With r2SCAN+rVV10, we obtain for a neutral Se vacancy in KSbSe2 (P-1) a vacancy-induced change in total magnetic moment of 0.00 μ_B. With r2SCAN+rVV10, we obtain for AgAl2AsSe2 (I-4m2) a theoretical bandgap of 1.40 eV. With r2SCAN meta-GGA, we obtain for Sr3NbO6 (P21/c) an incompressibility of 105 GPa. With r2SCAN meta-GGA, we obtain for the (11-1) face of two-layer pseudowollastonite (CaSiO3) (C2/c) a specific surface energy of 0.93 J/m^2. Calculations on LaRuSi (P4/nmm) with r2SCAN+rVV10 yield an atomic volume of 21.2 Å³ per atom. When LaRuSi (P4/nmm) is measured, the volume is 20.92 Å³/atom (diffraction). With r2SCAN meta-GGA, we obtain for CuNb4Te2Se6 (P63mc) an incompressibility of 49 GPa. With r2SCAN meta-GGA, we obtain for the (0001) surface of ScTaN2 (P63/mmc) a specific surface energy of 3.19 J/m^2. With the study of doping limits (r2SCAN, against HSE06's band edges), we obtain for BaAl4O7 (Pnma) an n-type doping limit below the conduction band minimum of -0.05 eV. With r2SCAN+rVV10, we obtain for Zr2In3 (P4/m) an incompressibility of 97 GPa. With r2SCAN meta-GGA, we obtain for V2SiO4 (Fd-3m) a density of 4.66 g/cm^3, an energy relative to competing phases of -13 meV per atom and a cohesive energy of the solid of 6.25 eV/atom. Calculations on TeSO4 (Cc) with HSE06 hybrid DFT yield a clamped-ion dielectric permittivity ε(∞) of 3.62, a minimum optical phonon frequency at q = 0 of 77 1/cm and a highest Γ-point phonon frequency including LO–TO splitting of 1110 1/cm. Calculations on YScS2 (R-3m) with r2SCAN+rVV10 yield a density of 4.28 g/cm^3, an energy relative to competing phases of 20 meV per atom, a cohesive energy of the solid of 5.89 eV/atom and an electronic DOS g(EF) of 0.48 per eV per atom. Calculations on the (213) surface of Ta5Ge3 (I4/mcm) with RPBE yield a RPBE molecular adsorption energy of CO2 of -2.30 eV. Calculations on NaMg32Pt16Sn15 (Fmm2) with DFT (PBEsol) yield an atomic volume of 19.4 Å³ per atom. Calculations on Mg4TiN4 (P-1) with r2SCAN meta-GGA yield a theoretical minimum vertical gap between the valence and conduction bands of 2.38 eV. With r2SCAN+rVV10, we obtain for the (010) face of VSe5 (Cmcm) a specific surface energy of 0.15 J/m^2. With r2SCAN+rVV10, we obtain for NiAs-type NiTe (P63/mmc) an E_f of -0.17 eV/atom. When it is measured, the formation enthalpy is -8.52 kcal/mol (NiAs type, 298 K). Calculations on Ba17CdCr12S36 (P1) with r2SCAN meta-GGA yield a maximum on-site magnetic moment of 2.80 μ_B, a magnetization of 0.00 T and an energy advantage of parallel spin alignment over the best alternative arrangement of -29 meV per magnetic atom. With r2SCAN+rVV10, we obtain for B31 NiSi a theoretical bandgap of 0.00 eV. Measurements on it find a band gap of 0 eV (metallic, no gap). Calculations on PbMgF4 (Cmc21) with G0W0 from r2SCAN yield a one-shot GW band gap of 8.14 eV. With r2SCAN meta-GGA, we obtain for the (010) face of La2Ru3Ga9 (Cmcm) a vacuum work function of 3.54 eV. Calculations on the (010) surface of AgMgGaSe3 (Cm) with r2SCAN meta-GGA yield a specific surface energy of 0.34 J/m^2. With r2SCAN meta-GGA, we obtain for the (10-13) face of Ti3MoIr2 (P-3m1) a specific surface energy of 2.99 J/m^2. With DFT (PBEsol), we obtain for the (0001) surface of La5Ge3 (P63/mcm) a vacuum work function of 2.34 eV.